DFT results

GGA-PBEsol predicts that ordered Cd0.2Hg0.8Se0.6S0.2Te0.2 in C2221 ((010) biaxial strain, ε∥ = +2%, ε⊥ = 0) has a calculated band gap of 0.00 eV.
r²SCAN gives Fe1 Pt1 Ta1 Ti1 in F-43m a bulk modulus of 199 GPa.
GGA-PBEsol gives Cd1 Mg4 Se6 Zn1 in C2 (remark: doubtful) an electron effective mass of 0.26 electron masses.
r²SCAN+rVV10 gives perovskite caesium cadmium fluoride (remark: doubtful) a hole mass (harmonic mean over directions) of 1.060 m_e.
PET-OMat-S (machine-learned potential) gives Ba1 Li4 P2 in R-3m a formation energy of -0.82 eV per atom.
revTPSS predicts that Fe2Mn3Pt in P-3m1 (-2.4% biaxial strain in the (0001) plane) has a magnetic moment of 1.84 μB per atom.
r²SCAN gives Cd1 Ga2 S2 Se2 in P1 an electron effective mass of 0.20 electron masses.
PET-OMat-S (machine-learned potential) gives Co1 Mn2 Pd3 Pt2 in Amm2 (under 10 GPa) a volume of 13.4 Å³ per atom.
vdW-DF-cx gives Al1 Mg4 Pt3 in P4/mmm (keeping the Mg4Pt3In lattice) a density of states within about 0.2 eV of the Fermi level of 0.325 states/eV per atom.
PET-OMat-S (machine-learned potential) predicts that Ag1 In5 in Cmmm (+1.6% biaxial strain parallel to (100)) (remark: doubtful: it relaxed to a cell whose proportions differ from the given one's by over 8%) has a volume of 25.8 Å³ per atom.
PET-OMAD-S+D3(BJ) (machine-learned potential) predicts that indium selenobromide (InSeBr) in P63mc (remark: doubtful: the cell is unstable against strain in DFT) has a bulk modulus of 31 GPa.
r²SCAN+rVV10 predicts that MnPtSe4 in C2/m has a density of 7.374 g/cm³, a mean distance to the nearest neighbour of 2.507 Å, a lattice constant a of 12.64 Å, a lattice constant b of 3.671 Å, a lattice constant c of 6.314 Å and a β of the conventional cell of 119.6 °.
PBEsol+SOC predicts that Al3 Cu1 Mo2 in P4/mmm has a density of states within about 0.2 eV of the Fermi level of 0.535 states/eV per atom.
HSE06@PBE predicts that HfOS in P213 has a calculated band gap of 4.10 eV.
GGA-PBEsol predicts that Ni1 S3 Y1 in Pnma (-2% biaxial strain parallel to (001)) has a volume of 17.0 Å³ per atom.
DD-RSH-CAM predicts that Br1 Rh1 S1 in P3m1 has a calculated smallest direct gap of 2.501 eV.
GGA-PBEsol gives Co1 Nb2 Ru3 in R-3m a density of states within about 0.2 eV of the Fermi level of 1.219 states/eV per atom.
MACE-MPA-0 (machine-learned potential) predicts that O6 Sn2 Ta1 Zr1 in R3m has a lowest optical phonon at the zone centre (negative if imaginary) of 60.20 cm⁻¹.
GGA-PBEsol predicts that Ni9 Pt1 in P-6m2 (NM calculation) has an energy relative to the ferromagnetic start of 61.08 meV per Ni atom.
DFT-LDA gives Ag2HgSnSe2Te2 in C2 (remark: doubtful: it includes the strain energy of another functional's geometry) a formation energy of -0.11 eV per atom.
AM05 gives Co5 Y1 in P6/mmm (ε_[11-20] = +1%, uniaxial) a density of states within about 0.2 eV of the Fermi level of 1.603 states/eV per atom, a spin polarisation near the Fermi level of -73.95 % and a largest spin moment on one atom of 1.425 μB. In experiments on unstrained Co5 Y1 (P6/mmm), the ordered moment is 1.77 μB (for Co, polarized neutron diffraction).
GGA-PBEsol predicts that Cu2 Ti1 in Cmcm (ε_[001] = +0.75%, uniaxial) has a density of states within about 0.2 eV of the Fermi level of 0.558 states/eV per atom, an energy relative to the unstrained cell of 0.529 meV/atom and a uniaxial stress, positive in tension of 1.602 GPa.
GGA-PBEsol gives B2 Ga1 Ge1 Hf4 in P-6m2 a lowest optical phonon at the zone centre (negative if imaginary) of 52.17 cm⁻¹.
GAM predicts that Mo1 Si1 Zr1 in Pnma has a density of states within about 0.4 eV of the Fermi level of 0.474 states/eV per atom.
DFT-LDA predicts that AuAg2Se2 in C2/m has a density of states within about 0.2 eV of the Fermi level of 0.186 states/eV per atom.
GGA-PBEsol gives Al2 Mg1 Si1 Zn1 in I4mm (ε_[110] = +1%, uniaxial) a reflectance at 589 nm of 68.12 %, a refractive index at 589 nm of 5.189, an extinction coefficient at 589 nm of 5.176 and an extinction coefficient at 193 nm of 2.116.
WC gives Li2 Si1 Sr1 Te4 in I222 a formation energy of -0.87 eV per atom.
HSE gives Mg3S2Te in P-3m1 a volume of 20.2 Å³ per atom.
r²SCAN+D3(BJ) gives C10H12N2 in Cc a lattice constant a of 4.953 Å, a lattice constant b of 16.54 Å, a lattice constant c of 10.02 Å, a density of 1.303 g/cm³, a mean distance to the nearest neighbour of 1.127 Å and a β of the conventional cell of 95.82 °. Measurements on it find a = 5.113, b = 16.402, c = 10.171 Å (single crystal, 100 K, single-crystal X-ray diffraction, on the paper's own axes).
PET-OMat-S (machine-learned potential) gives Rh2Ni3 in Immm (remark: without LO-TO splitting) a highest zone-center phonon of 244 cm⁻¹.
GFN1-xTB (tight binding) gives Al1 B3 N1 P3 in Pm (remark: without LO-TO splitting) a highest zone-center phonon of 806 cm⁻¹.
DFT-LDA predicts that Cr1 Mo2 O8 in P-3m1 has a density of states within about 0.4 eV of the Fermi level of 0.294 states/eV per atom, a spin polarisation near the Fermi level of 98.04 % and a largest spin moment on one atom of 1.703 μB.